| Formula | Space group | Functional | Calculated smallest direct gap [eV] | expt. |
|---|---|---|---|---|
| hexagonal cesium magnesium trichloride | - | DFT (PBE) | 5.111 | band gap 8.5 eV |
| Li6ZnO4 (lithium zinc oxide) | P42/nmc, No. 137 | HSE06@PBE | 5.317 | - |